Simulation summary

Zr3VRu4 in Im-3m | SevenNet-0 (machine-learned potential) | formation energy from the elements: -0.5 eV per atom
monoclinic AlBr2 in C2/m | HSE06+D3 (remark: without LO-TO splitting) | ω_max(Γ): 482 1/cm
cubic InNTi3 in Pm-3m | N12 | calculated Eg: 0.0 eV
trigonal HfPtSe6Zr in P3m1 | HSEsol | calculated smallest direct gap: 1.425 eV
tetragonal Hf4RhZn in P4/mmm | DFT-r2SCAN (remark: without LO-TO splitting) | ω_max(Γ): 175 1/cm
monoclinic Ac3Cs2KTe6 in C2/m | r²SCAN+D3(BJ)-ATM | mean clamped-ion dielectric constant: 5.033 | long-wavelength index of refraction (isotropic average): 2.244
cubic Mg6O8Pb in Fm-3m | TASK (remark: doubtful) | hole effective mass (harmonic mean over directions): 1.598 m_e
tetragonal BrCl4IK2S in I4 | DFT-PBEsol | mean atomic volume: 28 Å^3/atom
hexagonal Cu6TaTi2 in P6/mmm | MS2 | formation energy from the elements: -0.1 eV per atom
trigonal Cu8NiPt3 in P-3m1 | DFT-r2SCAN (remark: without LO-TO splitting) | ω_max(Γ): 251 1/cm
tetragonal AlCaPdSi2 in I-4m2, +2.4% (100) biaxial strain | SevenNet-l3i5 (machine-learned potential) | frequency of the lowest Γ-point optical mode (negative values denote imaginary frequencies): -43.81 1/cm
orthorhombic At3BrN4Sn4 in Fmm2 | HSE06+D3(BJ) | formation energy from the elements: -0.1 eV per atom
chalcopyrite AlGaP2, +3% (001) biaxial strain | MACE-MPA-0 (machine-learned potential) | strain energy Es: 13.00 meV atom⁻¹ | mean in-plane stress (negative in compression): 3.283 GPa
TaNb3Ni2 in Fmm2 | DFT-r2SCAN | calculated density: 10.27 g cm⁻³ | average distance from each atom to its closest neighbor: 2.563 Å | a-axis lattice constant: 4.853 Å | b-axis lattice constant: 8.723 Å | cell parameter along the c axis: 8.816 Å | ⟨d⟩ from the Nb site to its 15 NNs: 2.988 Å
tetragonal CdPb4S3Se2 in I4mm, +1.5% (110) biaxial strain | DFT-HSE06 | mean atomic volume: 27 Å^3/atom
AgInSn in Cm | PET-OMat-S (machine-learned potential) | mean atomic volume: 24 Å^3/atom
triclinic BaPtSe6 in P-1 | DFT-HSE06 | calculated Eg: 1.6 eV
Sn6Se2TeS3 in C2 | DFT-HSE06 (remark: doubtful: the cell and its end members may not have kept one structure) | enthalpy of mixing ΔH_mix from the Immm end members Sn3SeTe2 and Sn3SeS2: 4.077 meV atom⁻¹
orthorhombic Cd3CoO4 in Pmmm | DFT-PBEsol (remark: doubtful: the run may have ended in a false, metastable or unconverged electronic or spin state) | N(E) within ~0.4 eV of EF: 0.531 states/eV per atom | frequency of the highest optical mode at Γ in the computed cell: 467.1 1/cm
rhombohedral CsIrSe2 in R-3m | DFT-r2SCAN | frequency of the lowest Γ-point optical mode (negative values denote imaginary frequencies): 57.19 1/cm | mean clamped-ion dielectric constant: 9.219 | long-wavelength index of refraction (isotropic average): 3.036
Ru5Ga in Cmmm | optB88-vdW (remark: doubtful: it includes the strain energy of another functional's geometry) | formation energy from the elements: 0.1 eV per atom
tetragonal CoNi5 in P4/mmm, uniaxially strained by -1.6% along [110] | MEAM (force field) (remark: without LO-TO splitting) | ω_max(Γ): 320 1/cm
hexagonal CaOSrTe in P63mc | DFT-r2SCAN | mean atomic volume: 28 Å^3/atom
ZrAuSn2 in P4/mmm, on the lattice of ZrAuGe2 | DFT-r2SCAN | average distance from each atom to its closest neighbor: 2.882 Å | ⟨d⟩ from the Sn site to its 12 NNs: 2.944 Å
cubic InMgPt in F-43m | DFT-r2SCAN | mean atomic volume: 21 Å^3/atom
ScTiFe2Re2 in Imm2 | DFT (LDA) | N(E) within ~0.4 eV of EF: 1.107 states/eV per atom | spin polarisation of the electronic states near the Fermi level: -2.04 % | maximum site-projected spin moment: 1.427 μ_B
rhombohedral FLuO in R-3m | SevenNet-l3i5 (machine-learned potential) | mean atomic volume: 12 Å^3/atom
monoclinic As2Mo in C2/m, C2 starting geometry | DFT-r2SCAN | mean atomic volume: 17 Å^3/atom [experiment: As2Mo (C2): volume = 16.77 Å³/atom (diffraction)]
orthorhombic Al5As5InP in Pmm2, P = 4 GPa | PET-OMAD-S (machine-learned potential) | Tr(κL)/3 at 300 K: 18.25 W m-1 K-1 | isotopically pure lattice thermal conductivity κ_pure at 300 K, averaged over x, y and z: 18.26 W m-1 K-1
hexagonal GaO in P63mc | DFT-HSE06 | N(E) within ~0.2 eV of EF: 0.269 states/eV per atom | mean carrier speed at the Fermi energy: 7.823 10⁵ m/s
trigonal Mo5W4 in P-3m1 | PET-MAD-S 1.6 (machine-learned potential) | mean atomic volume: 16 Å^3/atom
Pb2TiZrO6 in P4mm | DFT-HSE06 | calculated Eg: 3.0 eV